DFT results

orthorhombic GeSe was studied in PBE0@PBE, where its computed min. direct gap equals 2.050 eV. Measurements on it find a smallest direct gap of 1.21 eV (orthorhombic layered, 300 K, photoreflectance).